Simulation summary

orthorhombic GaZnScMg [Pmmm] | SCAN+rVV10 | E_f -0.45 eV/atom
B2 MnNi, uniaxial strain ε = -1.6% along [110] | HSEsol | calculated bandgap 0.00 eV; vs measured: unstrained MnNi (L1_0, P4/mmm): band gap = 0 eV (a metal, no gap)
trigonal InLiS2 [P3m1] | WC (remark: doubtful: it includes the strain energy of another functional's geometry) | E_f -0.91 eV/atom
trigonal PbCa2S3 [P-3m1] | r²SCAN | cell volume per atom 24.4 Å3/atom
orthorhombic ZnPtTi [Cmcm], keeping the HfPtZn lattice | r²SCAN | electronic DOS in a window of about ±0.2 eV centered on the Fermi energy 0.604 states/eV per atom | direction-averaged ωp 3.212 eV | direction-averaged resistivity scaling figure of merit (ρ0λ) 17.23 10⁻¹⁶ Ω m²
cubic NbInO4 [F-43m] | PBEsol | Poisson's ratio from the Hill-averaged bulk and shear moduli 0.435 | vL (polycrystal) 5.880 km s⁻¹ | transverse elastic wave velocity in the polycrystal 1.988 km s⁻¹ | Debye temperature (elastic) 218.3 K
orthorhombic GaAgPt2 [Fmmm] | r²SCAN | electronic DOS in a window of about ±0.4 eV centered on the Fermi energy 0.246 states/eV per atom | highest zone-center phonon frequency of the computed cell 206.7 cm-1
Ba2SrIn2O6 [C2/m] | PBEsol | E_f -2.04 eV/atom
trigonal Al2Ga3TlAs6 [P3m1], keeping the TlGa3Al2P6 lattice | HLE17 | calculated Eg^dir 0.443 eV
cubic InB3N4 [P-43m] | M06-SX | calculated bandgap 5.02 eV
tetragonal SnCd4Se5 [I4/mmm] | TM | cell volume per atom 23.2 Å3/atom
monoclinic ordered Sn0.5Si0.125Ge0.375 [Cm] | GFN1-xTB (tight binding) | cell volume per atom 28.1 Å3/atom
monoclinic CdNa2SiSe2Te2 [C2] | r²SCAN (remark: without LO-TO splitting) | maximum zone-center phonon frequency (no LO-TO splitting) 435 cm-1
2H-AlAgO2 | LDA (VWN) | calculated bandgap 1.50 eV; vs measured: AlAgO2 (β, cristobalite type): band gap = 2.83 eV
monoclinic ScSeF [C2/m], keeping the InSeF lattice | DD-RSH-CAM | calculated Eg^dir 4.464 eV
trigonal GaMnInF6 [P312], (0001)-plane biaxial strain: +3% | PBEsol+U | maximum site-projected spin moment 4.691 Bohr magnetons
cubic AuMgSb [F-43m] | r²SCAN | λep 0.149 | electronic MFP λe (T = 300 K) 21.16 nm
CrB-type TiB | HSE06 | cell volume per atom 10.4 Å3/atom; vs measured: TiB (Pnma): volume = 10.67 Å³/atom (diffraction)
trigonal AlGa3PAs3 [P3m1], (0001) biaxial strain, ε∥ = +2%, ε⊥ = 0 | HSE06 | lowest optical phonon frequency at Γ (imaginary shown as negative) 53.77 cm-1
rhombohedral NiMnLa2O6 [R-3] | WC | magnetic moment 0.50 μ_B/atom; vs measured: NiMnLa2O6 (P21/c): saturation moment per atom = 0.439 μB (polycrystal, 5 K, magnetization up to 5 T)
Zr2PdN [R3m] | BLYP | calculated bandgap 0.00 eV
cubic VGe [P2_13] | TM | E_f -0.42 eV/atom
hexagonal ScKO2 [P6_3/mmc] | LDA | lowest optical phonon frequency at Γ (imaginary shown as negative) 81.43 cm-1 | average high-frequency dielectric constant 3.970 | long-wavelength index of refraction (isotropic average) 1.992 | optical birefringence (extraordinary minus ordinary) -0.173
tetragonal Nb3Ta2Ti [P4/mmm], keeping the TiTa2Mo3 lattice | PBEsol | lowest optical phonon frequency at Γ (imaginary shown as negative) 56.58 cm-1
monoclinic Al2CaO4 [P2_1/m] | r²SCAN | lowest optical phonon frequency at Γ (imaginary shown as negative) 157.1 cm-1
PbGeSi [P-1] | LAK | calculated bandgap 0.00 eV
triclinic AgCaI5Br [P1] | HSE06 | cell volume per atom 39.9 Å3/atom
orthorhombic TiZr2HfO8 [Cmmm] | r²SCAN (remark: without LO-TO splitting) | maximum zone-center phonon frequency (no LO-TO splitting) 799 cm-1
Be4TeO7 [F-43m] | QSGW | calculated Eg^dir 5.815 eV
hexagonal CaSrNI [P6_3mc] | LDA | calculated bandgap 2.08 eV
monoclinic ordered Ga0.4Al0.6P [C2], keeping the Ga2Al3As5 lattice | DD-RSH-CAM | calculated Eg^dir 2.519 eV
trigonal Mo2W2S7Se [P3m1], (0001)-plane biaxial strain: +0.75% | r2SCAN+D3(BJ) | calculated bandgap 0.60 eV